DFT results

stannite Cu₂ZnGeS₄ (I4̄2m, #121), +2% strain applied along the [001] axis by HSE06 → optical absorption threshold at 10 per micron 3.075 eV, R(589 nm) 20.77 %, real refractive index (589 nm) 2.672, k (589 nm) 0.067, real refractive index (193 nm) 2.531, k (193 nm) 1.301 [lab value: unstrained Cu2ZnGeS4 (I-4): refractive index = 2.65 (at 886 nm, variable-angle spectroscopic ellipsometry)]
V8Zn (I4/mmm) by r2SCAN → density of states within about 0.2 eV of the Fermi energy 1.150 states/eV per atom
EuCa6 (R-3) by HSE06 → magnetization M 1.20 μ_B/atom
MgNiSn₂O₆ (R3, #146), moments aligned ferromagnetically by HSE06 → maximum local spin moment 1.737 μ_B
Ti₂SiGe (C2/m, #12), under biaxial strain of +1% in the (100) plane, other dimensions fixed by WC → calculated Eg 0.00 eV
Zn₅CdSiO₈ (Immm, #71) by PBEsol → median photon energy of the optical transitions 7.762 eV
NiCuPt (Imma), at 4.5 GPa by PBEsol → a-axis lattice constant 4.639 angstrom, b-axis lattice constant 4.665 angstrom, c-axis lattice parameter 6.624 angstrom, crystal density 14.70 g/cc, mean nearest-neighbour distance 2.457 angstrom, average of the 16 shortest interatomic distances from the Pt site 2.764 angstrom
PbGeTeO6 (P312) by MS2 → volume per atom 13.7 Å³/atom
orthorhombic ZnSiN₂, +3% [001]/[100] shear strain by MS-B86bl → directionally averaged hole effective mass (harmonic mean) 1.176 m₀
Be₈HfTi₃ (Fmmm, #69) by HSE06 → density of states within about 0.4 eV of the Fermi energy 0.435 states/eV per atom
Tl₄IrS₄ (C2/m, #12) by PBEsol → volume per atom 22.2 Å³/atom
CdZn₂Se₂Te (P3m1, #156) by SCAN (remark: doubtful: the gap is so narrow that the bands may be inverted) → directionally averaged hole effective mass (harmonic mean) 0.234 m₀
Sr₄N₂FI (R3̄m, #166) by PET-MAD-S 1.6 (machine-learned potential) (remark: without LO-TO splitting) → highest phonon wavenumber at q = 0 (without LO–TO splitting) 445 1/cm
Na₂ScTiO₄ (P2/m, #10), under biaxial strain of +2.4% in the (001) plane, other dimensions fixed by r2SCAN → mean nearest-neighbour distance 2.190 angstrom, minimum first-shell coordination distance d_min of Ti 2.093 angstrom, maximum first-shell Ti–neighbour separation r_max 2.120 angstrom
Y₃Zn₂Ga (P3̄m1, #164) by HSE06 (remark: without LO-TO splitting) → highest phonon wavenumber at q = 0 (without LO–TO splitting) 170 1/cm
ScInAl2N4 (P4/mmm) by SCAN (remark: doubtful) → directionally averaged hole effective mass (harmonic mean) 0.562 m₀